Pt7NiGe4Si4 [Pm], +1% biaxial strain in the (001) plane by AM05 → electronic DOS in a window of about ±0.4 eV centered on the Fermi energy 0.284 states/eV per atom
ordered ReS₁.₅Se₀.₅ [P3m1] by PBE+D3(BJ) → cell volume per atom 17 Å3/atom
MnCoNiPb [F-43m] by rVV10 → cell volume per atom 15 Å3/atom
antimony sulfobromide [Pnma], (100) in-plane biaxial strain of +1.2% by PBE0@PBE → calculated smallest valence-to-conduction band gap at the same k-point 3.163 eV; vs experiment: unstrained SbSBr (Pnma): optical gap 2.2 eV (approximate, light absorption)
wurtzite zinc oxide, +2.4% axial strain in the [0001] direction by PBEsol → cell volume per atom 12 Å3/atom; vs experiment: unstrained ZnO (P63mc): volume 11.90 Å³/atom (293 K, diffraction)
silver tantalate [Pm-3m], (001) in-plane biaxial strain of +1.5% by GW (G0W0 from PBE) → calculated bandgap 2.5 eV
InNaO [P4/mmm] by rVV10 → calculated bandgap 0.0 eV
tetragonal lead titanate, +3.6% (100) biaxial strain, out-of-plane dimension fixed by PBEsol → strain-induced change in total energy 18.08 meV/atom, average of the two in-plane principal stresses (tension taken as positive) 6.101 GPa
HfTiN2 [P-6m2] by LDA (remark: doubtful) → average vF 4.355 10⁵ m/s
titanium diselenide [Pca2₁], at 2 GPa by PBE → enthalpy with the P42/nmc phase taken as zero -159.9 meV/atom
ordered YSc₀.₅Ga₀.₅N₂ [I4/mmm] by PBE → lowest zone-centre optic mode frequency (negative when imaginary) -216.7 cm^-1
Pb₃Si₅ [Pmm2], (001) in-plane biaxial strain of -1% by PBEsol → electronic DOS in a window of about ±0.2 eV centered on the Fermi energy 0.306 states/eV per atom, average of the two in-plane principal stresses (tension taken as positive) -0.673 GPa
titanium orthosilicate [F-43m], (001) in-plane biaxial strain of -1.5% by SevenNet-0+D3(BJ) (machine-learned potential) → strain-induced change in total energy 2.367 meV/atom, average of the two in-plane principal stresses (tension taken as positive) -1.219 GPa
Ge2PBr, sheet by PBEsol → valence band maximum below the vacuum level 5.4 eV
Nb2Cu3Ag [R-3m] by PET-OMat-S (machine-learned potential) → elastic stiffness constant C44 61.19 GPa, Hill-averaged Poisson ratio 0.341, longitudinal sound velocity vl (polycrystalline) 4.942 km s⁻¹, transverse sound velocity vt of the polycrystalline aggregate 2.425 km s⁻¹, elastic Debye temperature θD 329.1 K
Ni₃O₄ spinel, at 8 GPa by PBEsol → magnetization M 0.0 Bohr magnetons per atom
TiP [Fm-3m], started as C2/m by LDA → formation enthalpy -1.3 eV per atom; vs experiment: TiP (P63/mmc): formation enthalpy -282.8 kJ/mol (298 K)
LaY3Al8 [I-42d] by PBE (remark: doubtful) → electronic DOS in a window of about ±0.4 eV centered on the Fermi energy 0.526 states/eV per atom
ordered Zr₀.₅Ti₀.₅N [P4/mmm] by PBEsol → ρ_calc 6.479 g/cm^3, mean nearest-neighbour (NN) spacing 2.198 angstrom, unit-cell edge length a 3.121 angstrom, unit-cell parameter c 4.396 angstrom, smallest separation between any titanium atom and another atom 2.198 angstrom
ordered CoGe₀.₅Si₀.₅ [P2₁/m] by MACE-MPA-0 (machine-learned potential) → cell volume per atom 12 Å3/atom
cubic calcium titanate by rigid-ion Morse (force field) (remark: without LO-TO splitting) → top zone-centre optical mode 752 cm^-1
cinnabar-type cadmium telluride [P3₂21] by r2SCAN+D4 (remark: doubtful: it includes the strain energy of another functional's geometry) → formation enthalpy -0.4 eV per atom; vs experiment: CdTe (sphalerite, F-43m): formation enthalpy -24.3 kcal/mol
ε-SnAg₃, (001) in-plane biaxial strain of +1.5% by PW91 → calculated bandgap 0.0 eV; vs experiment: unstrained SnAg3 (Pmmn): band gap 0 eV (a metal, no gap)
Nb₂CS MAX phase by PBEsol → cell volume per atom 13 Å3/atom
ordered In₀.₇₅Ga₀.₂₅As₀.₅Sb₀.₅ [R3m] by PBE → unit-cell edge length a 4.462 angstrom, unit-cell parameter c 43.76 angstrom, ρ_calc 5.333 g/cm^3, mean nearest-neighbour (NN) spacing 2.690 angstrom, shortest bond length from Ga to its first coordination sphere 2.686 angstrom, first-shell Ga bond distance (max.) 2.718 angstrom
SnTiPb₂O₆ [Pmm2] by PW91 → calculated smallest valence-to-conduction band gap at the same k-point 2.142 eV
TaNSe [P2₁/c] by LDA → formation enthalpy -0.9 eV per atom
Al₂GaP₂Sb [Imm2], in the GaAl₂P₂As lattice by PET-OMat-S (machine-learned potential) → bulk modulus K 94 GPa
PbAgPtMn [F-43m] by PBE → electronic DOS in a window of about ±0.4 eV centered on the Fermi energy 0.419 states/eV per atom, electron spin polarization in an energy window around EF -15.58 %, maximum atom-resolved spin moment 3.832 μB
C15 Ni₂La [Fd-3m], (110) in-plane biaxial strain of -0.5% by PBE → ρ_calc 8.528 g/cm^3, mean nearest-neighbour (NN) spacing 2.744 angstrom, shortest bond length from La to its first coordination sphere 3.036 angstrom, first-shell La bond distance (max.) 3.192 angstrom, strain component in the direction normal to (110) 0.563 %
Ag₆SiCrO₈ [R3], in the Ag₆SiMoO₈ lattice by PBEsol+U (remark: doubtful: it relaxed to a cell whose proportions differ from the given one's by over 8%) → CBM effective mass 0.81 m_e
silicon carbide [P3m1] by PW91 → electronic DOS in a window of about ±0.4 eV centered on the Fermi energy 0.223 states/eV per atom